Computed values

Ni3In2Bi2 (C2/m) | BLYP (remark: doubtful: it relaxed to a cell whose proportions differ from the given one's by over 8%) | volume: 22.4 Å³ per atom
KLi2PS4 (I-42m), (1 0 0) facet, t_film = 13.0 Å | DFT (PBEsol) (remark: doubtful: it includes the strain energy of another functional's geometry) | surface energy: 0.34 J/m²
RuPd2NiGe2 (P-4m2) | DFT (r2SCAN) | density of states within about 0.4 eV of the Fermi level: 0.673 states/eV per atom
ZnCoBr4, two-dimensional (2D) nanosheet | PET-OMat-S (machine-learned potential) (remark: doubtful: the cell and its end members may not have kept one structure) | energy of mixing from CoBr2 and ZnBr2 as such sheets: -0.644 meV/atom
Cd3Zn3Se3Te2S (Cm) | revPBE | hole mass (harmonic mean over directions): 0.249 m_e | energy of mixing from CdZnSeTe and CdZnSeS in the R3m structure: -3.305 meV/atom
Mn6MgInC2 (Fm-3m) | DFT (r2SCAN) (remark: doubtful) | volume: 13.5 Å³ per atom
Ti2CoCu (P21/m) | EAM (force field) (remark: without LO-TO splitting) | highest zone-center phonon frequency: 281 cm⁻¹
AgAl6 (C2/m), (100) surface, 8.7 Å film | DFT (PBEsol) | surface energy: 1.15 J/m²
NbWO4 (Cm), two-dimensional (2D) nanosheet, number of layers: 2 | DFT (LDA) | calculated band gap: 0.00 eV
ZrSSe (P63mc), two-dimensional (2D) nanosheet, number of layers: 4 | DFT (PBE) (remark: doubtful) | electron affinity: 5.68 eV
rutile VO2 (P42/mnm), (100) surface, 4.5 Å film | DFT (LDA) | surface energy: 1.28 J/m²
ordered Mg0.8Zn0.2O (I4/mmm) | revPBE+D3(BJ) | hole mass (harmonic mean over directions): 0.858 m_e
HfSc5FeSb2 (Amm2) | DFT (PBE) | volume: 21.7 Å³ per atom
CsCl-type nickel monoaluminide, (1 1 0) facet, t_film = 4.1 Å | DFT (PBE) | mean distance to the nearest neighbour: 2.476 Å | distance between the film's outermost nuclei: 2.110 Å | shortest distance between two atoms: 2.476 Å
Sn2Si3C4Ge (Cm) | DFT (r2SCAN) | lattice constant a: 5.921 Å | lattice constant b: 3.420 Å | lattice constant c: 14.45 Å
rock-salt cadmium oxide | DFT (PBEsol) | volume: 12.9 Å³ per atom [observed: volume 12.94 Å³/atom (diffraction)]
YHO2 (Pmn21) | MACE-MPA-0 (machine-learned potential) | volume: 11.8 Å³ per atom
WN2 (P-6m2), (11-20) surface, 7.2 Å film | SevenNet-l3i5+D3(BJ) (machine-learned potential) | surface energy: 2.92 J/m²
zinc germanium phosphide (ZnGeP2) (P-4m2) | DFT (r2SCAN) | calculated widest gap near the Fermi level: 0.452 eV | calculated gap between filled and empty levels: 0.452 eV [observed: ZnGeP2 (I-42d): band gap 2.0 eV (single crystal, absorption edge and electroreflectance)]
TiMoS2Se2 (P3m1) | PBE+D3(BJ) | density of states within about 0.4 eV of the Fermi level: 0.243 states/eV per atom
NiBr2, S substituting for Br in a sheet, 1 in 24 | DFT (PBEsol) | calculated gap between filled and empty levels: 0.000 eV
CoCu2 (I4/mmm), (1 1 0) facet, t_film = 8.7 Å | RPBE | work function: 4.36 eV
ordered PdGe0.5Si0.5 (Pmn21), (1 0 0) facet, t_film = 6.9 Å | DFT (r2SCAN) | work function: 4.58 eV
CuGaSeTe (Cc) | MACE-MPA-0 (machine-learned potential) | bulk modulus: 51 GPa
ordered NiGe0.5Si0.5 (P21/m), (0 0 1) facet, t_film = 5.7 Å | DFT (PBEsol) | density of states within about 0.2 eV of the Fermi level: 0.564 states/eV per atom
gallium bismuthide (GaBi) (P4/nmm), (1 0 0) facet, t_film = 11.7 Å | DFT (PBEsol) | work function: 4.05 eV
BiYO2Te (I4mm), neutral Y interstitial, 25-atom cell, from the pure elements | DFT (LDA) (remark: doubtful) | formation energy: -0.04 eV
Ga2PSb (R3m), neutral Li interstitial, 32-atom cell, from the pure elements | DFT (PBEsol) (remark: doubtful: it includes the strain energy of another functional's geometry) | formation energy: -0.17 eV
4H-germanium, (0001) facet, 20.0 Å layer with hydrogen surface passivation | DFT (PBEsol) (remark: doubtful: so small a gap may close between the k-points) | calculated band gap: 0.07 eV
NaMnP (P4/nmm), (1 0 0) facet, t_film = 7.5 Å | DFT (LDA) | net magnetic moment: 0.66 μB per atom
Ba5Al5Pb (P-6m2) | PBE+D3(BJ) | density of states within about 0.4 eV of the Fermi level: 0.454 states/eV per atom
PbCdSSe (R3m), (11-20) facet, t_film = 8.0 Å | HSE06@PBE | electron affinity: 3.17 eV